Computed values

Within PET-OMAD-S (machine-learned potential), a neutral Al-on-In antisite in ScInAl2N4 (P2/m) (32-atom cell, from the pure elements) is found to have an E_form of -3.03 eV. Within rev-vdW-DF2, Se_As in RhAsI (No. 156) (1 in 9) (remark: doubtful: it includes the strain energy of another functional's geometry) is found to have a ΔE_sub of -0.46 eV. NaAgH2F4 (No. 12) was studied in GGA-PBEsol, where its lattice parameter along the a axis equals 9.508 angstrom, its length of lattice vector b equals 3.496 angstrom, its c equals 6.336 angstrom, its density equals 3.369 g/cc, its mean NN distance equals 1.448 angstrom and its conventional-cell β equals 102.2 deg. Within PBE+D3(BJ), a two-dimensional (2D) nanosheet of ordered In0.5Ga0.5Se (No. 160) (2 layers) is found to have a mean NN distance of 2.573 angstrom, a z_max − z_min of the atomic positions of 13.28 angstrom and a mean interlayer distance of 8.154 angstrom. the barium iodide BaI2 (No. 62) was studied in PET-OMAD-S (machine-learned potential), where its volume per atom equals 40.5 Å³/atom. In experiments on it, the volume is 42.18 Å³/atom (diffraction). ordered Ta0.25Nb0.75Se2 (No. 10) was studied in r2SCAN+D3(BJ), where its average DOS within approximately ±0.4 eV of the Fermi level equals 0.609 states/eV per atom. molybdenite (MoS2) (No. 194) (under +0.75% of biaxial strain in the (0001) plane) was studied in PBE+D3(BJ), where its lattice parameter along the a axis equals 3.173 angstrom and its c equals 12.06 angstrom. Measurements on unstrained MoS2 (P63/mmc) find a = 3.16 Å (bulk). Within PBE+D3(BJ), a two-dimensional (2D) nanosheet of RuFeCTe (No. 31) (1 layer) is found to have a cleaving energy of 0.62 J/m^2.